Computed values

When the (10-11) surface of MgCrO3 (space group R-3) (8.2 Å film) is calculated with MACE-MPA-0 (machine-learned potential), the surface energy is 1.25 J/m². When the (110) surface of Ti2Pd3Ag (space group P4/mmm) (8.0 Å film) is calculated with DFT (PBEsol), the surface energy is 1.85 J/m². We ran mBEEF on a (11-20) slab of ordered Hg0.5Zn0.5S (space group R3m, No. 160) (film thickness 7.9 Å) (remark: doubtful: it includes the strain energy of another functional's geometry) and found that its surface energy is 0.22 J/m². We ran r2SCAN meta-GGA on a (0001) slab of PtRh2 (space group P-3m1, No. 164) (film thickness 19.9 Å) and found that its surface energy is 2.51 J/m². When a (100) slab of F6HgNaRb2 (space group I4/m, No. 87) (film thickness 9.2 Å) is calculated with DFT (PBEsol), the surface energy is 0.31 J/m². We ran HSE06 hybrid DFT on a (010) slab of InSn5 (space group Cmmm, No. 65) (film thickness 21.6 Å) (remark: doubtful: it includes the strain energy of another functional's geometry) and found that its surface energy is 0.45 J/m². When a (010) slab of Cr5V (space group Cmmm, No. 65) (film thickness 12.0 Å) is calculated with r2SCAN+rVV10 (remark: doubtful: it includes the strain energy of another functional's geometry), the surface energy is 3.81 J/m². We ran optB88-vdW on the (11-20) surface of FePt2Ni2 (space group R3m) (5.3 Å film) (remark: doubtful: it includes the strain energy of another functional's geometry) and found that its surface energy is 2.41 J/m². We ran r2SCAN meta-GGA on a (11-20) slab of iron (space group P6/mmm, No. 191) (film thickness 3.8 Å) and found that its surface energy is 2.24 J/m². In experiments on Fe (Im-3m), the mean surface energy is 2.475 J/m² (extrapolated to 0 K, from the liquid's surface tension). We ran WC on the (010) surface of Ba4TeI4 (space group C2/m) (4.9 Å film) (remark: doubtful: it includes the strain energy of another functional's geometry) and found that its surface energy is 0.31 J/m². When a (100) slab of GeNiPdSi (space group Pmn21, No. 31) (film thickness 8.3 Å) is calculated with DFT (PBEsol), the surface energy is 1.58 J/m². When a (111) slab of CoCu2 (space group Fm-3m, No. 225) (film thickness 9.4 Å) is calculated with MACE-MPA-0 (machine-learned potential), the surface energy is 0.85 J/m². When the (101) surface of HfPt2 (space group I4/mmm) (12.7 Å film) is calculated with r2SCAN meta-GGA, the surface energy is 2.05 J/m². We ran r2SCAN+SOC on a (010) slab of AuIn4IrSr2 (space group Amm2, No. 38) (film thickness 11.2 Å) (remark: doubtful: it includes the strain energy of another functional's geometry) and found that its surface energy is 0.97 J/m². We ran r2SCAN+SOC on a (001) slab of Ge3Pd2 (space group Pnma, No. 62) (film thickness 12.6 Å) (remark: doubtful: it includes the strain energy of another functional's geometry) and found that its surface energy is 1.13 J/m². We ran MACE-MPA-0 (machine-learned potential) on a (010) slab of CuLaNiY (space group Amm2, No. 38) (film thickness 3.8 Å) and found that its surface energy is 0.86 J/m².